Simulation summary

Ti8CoIr [P21/m, #11]; PBEsol; density of states within about 0.4 eV of the Fermi energy 1.264 states/eV per atom
ordered Pt5Se0.5S3.5 [P1, #1]; HSEsol; density of states within about 0.4 eV of the Fermi energy 0.233 states/eV per atom
brunogeierite (GeFe2O4), (111) in-plane biaxial strain of -2%; r2SCAN; density of states within about 0.4 eV of the Fermi energy 0.318 states/eV per atom; spin polarization near the Fermi level -98.75 %; largest single-site spin moment (m_max) 3.678 μB; strain energy per atom 0.611 meV/atom; average in-plane stress (tensile positive) -2.448 GPa [measured: GeFe2O4 (Fd-3m): ordered moment = 3 μB (for Fe, give or take 0.1, in a non-coplanar order with six propagation vectors, by neutron diffraction, on a single crystal)]
ordered Zr0.5Ti0.5PdSi [I-4, #82]; LDA; density of states within about 0.4 eV of the Fermi energy 0.840 states/eV per atom
TaCoTe2 [P21/c, #14], at a pressure of 6 GPa; r2SCAN+D3(BJ); density of states within about 0.4 eV of the Fermi energy 0.679 states/eV per atom
NbMnAl [P63/mmc, #194], ferromagnetic (11-20) sheets with alternating magnetization; r2SCAN; density of states within about 0.4 eV of the Fermi energy 0.663 states/eV per atom; largest single-site spin moment (m_max) 3.333 μB; energy relative to the FM-initialized state 161.3 meV per Mn atom
SrCd2YTe4 [P2/m]; r2SCAN-L (remark: doubtful: the average over energy may be far from the value at the Fermi level itself, and can even change the other way); density of states within about 0.4 eV of the Fermi energy 0.372 states/eV per atom
WTa3Se8 [P-6m2, #187]; LAK; density of states within about 0.4 eV of the Fermi energy 0.480 states/eV per atom
BaFeCoP2 [I-4m2, #119]; LDA; density of states within about 0.4 eV of the Fermi energy 0.585 states/eV per atom
MnCu7 [I4/mmm, #139]; PBEsol; density of states within about 0.4 eV of the Fermi energy 0.436 states/eV per atom; largest single-site spin moment (m_max) 3.585 μB
Sc8HfP6 [R-3], at 1.5 GPa; HSE06; density of states within about 0.4 eV of the Fermi energy 0.345 states/eV per atom
TaMo15 [Pm-3m]; HSE06; density of states within about 0.4 eV of the Fermi energy 0.448 states/eV per atom; shear modulus (VRH average) 140.3 GPa; VRH Young's modulus 361.8 GPa; stiffness matrix element C11 529.3 GPa; stiffness matrix element C12 164.4 GPa; Poisson's ratio νH in the Hill approximation 0.289